Calculations on BeZnSn2As4 (space group I-42m) with r²SCAN yield an onset of strong absorption (10 per μm) of 1.819 eV, a reflectance at 589 nm of 41.05 %, a refractive index at 589 nm of 4.235, an extinction coefficient at 589 nm of 1.155, a refractive index at 193 nm of 1.232 and an extinction coefficient at 193 nm of 2.479.
With MACE-MPA-0 (machine-learned potential), we obtain for Zn2SiTe4 (space group I-42m) a volume of 31.2 Å³/atom.
Calculations on triclinic C2ClNO (space group P-1, no. 2) with HSE06+D3 yield a lattice constant a of 4.126 Å, a lattice constant b of 6.893 Å, a lattice constant c of 6.842 Å, a density of 1.590 g/cm³, a mean distance to the nearest neighbour of 1.281 Å and a shortest distance from C to its first shell of neighbours of 1.152 Å.
Calculations on NO2 (space group P21/c) with HSE06+BSE yield a binding energy of the lowest direct exciton of 3.355 eV.
Calculations on tetragonal Mg3CoAu2 (space group P4/mmm, no. 123) with PET-OMat-S (machine-learned potential) yield a lowest optical phonon at the zone centre (negative if imaginary) of 57.57 cm⁻¹.
Calculations on orthorhombic NTe (space group Cmcm, no. 63) (started as P21/c) with RPA@r2SCAN yield an energy relative to the Cmcm structure of 0.57 meV/atom.
With PET-OMat-S (machine-learned potential), we obtain for tetragonal Fe8Ag (space group I4/mmm, no. 139) a lowest optical phonon at the zone centre (negative if imaginary) of 80.84 cm⁻¹.
Measurements on unstrained FeCo2Ga (Fm-3m) find a volume of 11.80 Å³/atom (diffraction). Calculations on Heusler FeCo2Ga (-0.8% biaxial strain in the (001) plane) with r²SCAN yield a volume of 11.3 Å³/atom.
Calculations on MgAs4S8 (space group P-1) with LDA yield a density of states within about 0.4 eV of the Fermi level of 0.303 states/eV per atom.
With GGA-PBEsol, we obtain for hexagonal MoPt3Co2 (space group P-6m2, no. 187) an energy of formation of -0.05 eV/atom.
With r2SCAN+D3(BJ), we obtain for monoclinic SnBr2I2 (space group C2/c, no. 15) (at 2 GPa) a volume of 35.2 Å³/atom.
Calculations on tetragonal Ru2VO6 (space group P-42_1m, no. 113) with GGA-PBEsol (remark: doubtful: the cells may differ in a second way, such as a distortion that only some of them made, so their differences needn't come from the stated change) yield an energy relative to the P42/mnm order of -25.21 meV/atom.
With GGA-PBEsol, we obtain for monoclinic ordered Ba0.5Ca0.5CoO4 (space group C2, no. 5) a calculated band gap of 0.00 eV.
Calculations on trigonal KNiO6I (space group P312, no. 149) (+2.4% uniaxial strain along [0001]) with LDA yield a calculated band gap of 1.34 eV.
When C18H10Cl2O2S2 (P-1) at ambient pressure is measured, the optical gap is 2.08 eV (295 K, optical spectroscopy). Calculations on triclinic C18H10Cl2O2S2 (space group P-1, no. 2) (at 2 GPa) with optB86b-vdW yield a calculated smallest direct gap of 1.201 eV.
With PBEsol+D3(BJ), we obtain for anorpiment (arsenic trisulfide) (remark: doubtful: it relaxed to a cell whose proportions differ from the given one's by over 8%) a mean electron mass of 0.45 m_e.